First-principles data

When SrFeRhAs2 [C2, monoclinic] is calculated with HISS, the calculated band gap Eg is 0.0 eV.

When LaTaN2O [P3221] is calculated with r2SCAN, the harmonic mean of the directional hole effective masses is 1.129 m_e, the median optical excitation energy is 5.318 eV and the energy relative to the Fmmm phase is -32.23 meV/atom.

We ran LDA on Nb3Cr2Mo3 [Immm] (on the lattice of Nb3W2Mo3) and found that its calculated band gap Eg is 0.0 eV.

When CaCrBr6 [R-3, rhombohedral] is calculated with LDA, the magnetic moment per atom is 0.3 μB per atom.

We ran optB86b-vdW on MoRu6 [C2/m] and found that its N(E) within ~0.2 eV of EF is 1.094 states/eV per atom.

When FeNi4Cu2 [C2/m, monoclinic] is calculated with EAM (force field), the atomic volume is 11 Å³ per atom.

When Sc3Co2Zn [P4/mmm, tetragonal] is calculated with r2SCAN, the magnetic moment per atom is 0.1 μB per atom.

We ran r2SCAN on Sr3IrC3P2N [Pm, monoclinic] (remark: doubtful: the gap is so narrow that the bands may be inverted) and found that its conduction-band effective mass is 1.98 m_e.

We ran v2-sregTM on Sr2Zn3Al [P-6m2] and found that its N(E) within ~0.2 eV of EF is 0.651 states/eV per atom.

When PbHgSe2 [P4/mmm, tetragonal] is calculated with HSE06 (remark: doubtful: it includes the strain energy of another functional's geometry), the ΔHf is -0.3 eV/atom.

When CH4P2S [P21212, orthorhombic] (pressure: 0.5 GPa) is calculated with HSE12s, the calculated minimum direct band gap is 2.444 eV.

We ran PBEsol on LiLa2AuO2Te2 [P-4m2] and found that its harmonic mean of the directional hole effective masses is 0.364 m_e, its G_VRH is 32.34 GPa, its Young's modulus (Voigt–Reuss–Hill average) is 83.69 GPa, its stiffness matrix element C11 is 131.2 GPa and its stiffness matrix element C12 is 49.20 GPa.

We ran r2SCAN on Mg4SSe2Te [C222, orthorhombic] (uniaxial strain ε = +0.8% along [001]) and found that its calculated minimum direct band gap is 2.986 eV.

When Ba3RhC3N3 [P63/m, hexagonal] (uniaxial strain ε = +1.6% along [11-20]) is calculated with PBEsol, the conduction-band effective mass is 0.75 m_e.

When SnGe3Pb6 [I-4m2, tetragonal] ((001) plane strained biaxially by -1.5%) is calculated with r2SCAN, the lattice constant a is 4.527 Å, the unit-cell edge length c is 33.95 Å, the ρ is 7.540 g/cm^3, the mean nearest-neighbor separation is 2.793 Å, the minimum first-shell coordination distance d_min of Sn is 2.890 Å and the longest Sn–neighbour distance in the first coordination sphere is 2.890 Å.

We ran HSE06 on Ir2CoPdSi2 [P3m1, trigonal] ((0001) plane strained biaxially by -3%) (remark: doubtful) and found that its atomic volume is 13 Å³ per atom.

We ran HISS on CoAl2 [I4/mmm, tetragonal] and found that its atomic volume is 12 Å³ per atom.

When Co5Ni3 [Cmmm, orthorhombic] (uniaxial strain ε = +2.25% along [100]) is calculated with PET-OMat-S (machine-learned potential), the atomic volume is 11 Å³ per atom.

We ran r2SCAN+D3(BJ)-ATM on C5H6N2S5 [P-1, triclinic] (remark: doubtful) and found that its static k value is 5.

We ran optB88-vdW on Si4Ge3Sn [Amm2, orthorhombic] (pressure: 2 GPa) and found that its atomic volume is 23 Å³ per atom.

When D022 NbAl3 is calculated with PET-OMAD-S (machine-learned potential), the atomic volume is 16 Å³ per atom.

We ran LDA on FeNi6Cu [P4/mmm, tetragonal] and found that its N(E) within ~0.2 eV of EF is 0.944 states/eV per atom, its spin polarization near the Fermi level is -62.72 %, its G_VRH is 107.3 GPa, its Young's modulus (Voigt–Reuss–Hill average) is 280.7 GPa, its stiffness matrix element C11 is 328.2 GPa and its stiffness matrix element C12 is 200.0 GPa.

We ran r2SCAN on Sr3CuRuO6 [C2/c, monoclinic] and found that its N(E) within ~0.4 eV of EF is 0.348 states/eV per atom, its spin polarization near the Fermi level is -33.76 % and its highest spin moment of any atom is 1.690 Bohr magnetons.

We ran PBEsol on HgSnGePAs [Pm] (remark: without LO-TO splitting) and found that its maximum zone-center phonon frequency (no LO-TO splitting) is 328 1/cm.

We ran PBEsol on In3AlAs4 [Cmmm, orthorhombic] and found that its N(E) within ~0.2 eV of EF is 0.541 states/eV per atom.

When NiRuCu3 [Imm2, orthorhombic] (strained +1.12% in shear between [010] and [100]) is calculated with r2SCAN+rVV10, the N(E) within ~0.2 eV of EF is 0.880 states/eV per atom.

We ran PBEsol+DMFT on Mn2GeBr6 [P-31m, trigonal] (P-31m atomic arrangement with 33% mixed pairs) and found that its largest lasting magnetic moment of any d shell in the paramagnetic regime is 4.876 Bohr magnetons and its largest instantaneous d-electron local moment is 4.888 Bohr magnetons.

When CrCo8 [I4/mmm] is calculated with MEAM (force field), the G_VRH is 77.55 GPa, the Young's modulus (Voigt–Reuss–Hill average) is 205.5 GPa, the stiffness matrix element C11 is 306.9 GPa, the stiffness matrix element C12 is 128.7 GPa, the stiffness matrix element C13 is 152.2 GPa and the stiffness matrix element C33 is 279.1 GPa.

When WB2 [R-3m, rhombohedral] is calculated with LDA, the atomic volume is 9 Å³ per atom. In the lab, WB2 (P6/mmm) shows a volume of 8.03 Å³/atom (diffraction).

We ran r2SCAN on SrBa3Au4 [P3m1, trigonal] and found that its ρ is 6.636 g/cm^3, its mean nearest-neighbor separation is 3.093 Å, its lattice constant a is 4.842 Å, its unit-cell edge length c is 15.87 Å and its mean first-shell distance at the Ba site is 3.862 Å.

When Mg6SnSiNF [F-43m] is calculated with r2SCAN+SOC, the ΔHf is -0.8 eV/atom.

We ran PBEsol on Y7Ni2TeSe [Imm2, orthorhombic] (uniaxial strain ε = +1% along [001]) and found that its E_strain is 0.548 meV/atom and its uniaxial stress σ (positive in tension) is 0.670 GPa.